First-principles data

We ran BEEF-vdW on a phosphorus dopant on an antimony site (P_{Sb}) in a sheet of SbBO3 (1 in 6) (remark: doubtful) and found that its electron affinity is 2.7 eV.

We ran HSE06 on the (100) surface of V3Ru5 (Pbam) (10.4 Å film) and found that its calculated band gap is 0.0 eV.

When a selenium dopant on a phosphorus site (Se_{P}) (site 3 of 5) in GaIn5P5Sb (Pmm2) (1 in 20) is calculated with mBEEF (remark: doubtful: it includes the strain energy of another functional's geometry), the substitution energy is 0.3 eV.

When Ni6PdCo3 (P2_1/m) is calculated with AM05, the density of states within about 0.4 eV of the Fermi level is 1.241 states/eV per atom, the spin polarisation near the Fermi level is -63.81 % and the largest spin moment on one atom is 1.714 μB.

We ran r2SCAN+SOC on Au4Pd3 (Immm) (remark: doubtful: it includes the strain energy of another functional's geometry) and found that its formation energy is -0.1 eV per atom.

When SnPd4Ag (R3) is calculated with PBEsol, the formation energy is -0.3 eV per atom.

When the BiNa2Rb(110) surface (Fm-3m) (11.3 Å film) is calculated with HISS, the ionization potential is 2.9 eV.

When ordered Pt2Al0.5Ga0.5 (Pmc2_1) is calculated with r²SCAN, the density is 16.43 g/cm³, the mean distance to the nearest neighbour is 2.580 Å, the lattice constant a is 2.816 Å, the lattice constant b is 9.398 Å, the lattice constant c is 6.696 Å and the mean distance from Pt to its 12 nearest neighbours is 2.790 Å.

When the NiLa2Sb(010) surface (Pnma) (11.2 Å film) is calculated with SevenNet-0 (machine-learned potential), the surface energy is 0.7 J/m².

Experimentally, ScAs (Fm-3m) has a band gap of 0 eV (metallic, no gap). When NaCl-type ScAs is calculated with HSE06, the calculated band gap is 0.0 eV.

We ran WC on Al2CuNi2Pt (P4mm) and found that its density of states within about 0.2 eV of the Fermi level is 0.476 states/eV per atom.

We ran SOGGA on Pd3CoLa8 (R-3m) and found that its formation energy is -0.3 eV per atom.

We ran LAK on a neutral magnesium vacancy (V_{Mg}) in HfMg2O4 (Fd-3m) (28-atom cell, from the pure elements) (remark: doubtful: it includes the strain energy of another functional's geometry) and found that its formation energy is 9.8 eV.

When CdBaOS (P6_3mc) is calculated with r2SCAN+D3(BJ) (remark: doubtful: it includes the strain energy of another functional's geometry), the formation energy is -1.9 eV per atom.

When the ordered Cd0.5Zn0.5O(010) surface (Pna2_1) (13.7 Å film) is calculated with HSE06, the ionization potential is 6.6 eV.

When the Pd3PtTe8(10-10) surface (P-3m1) (7.0 Å film) is calculated with PBEsol, the surface energy is 0.5 J/m².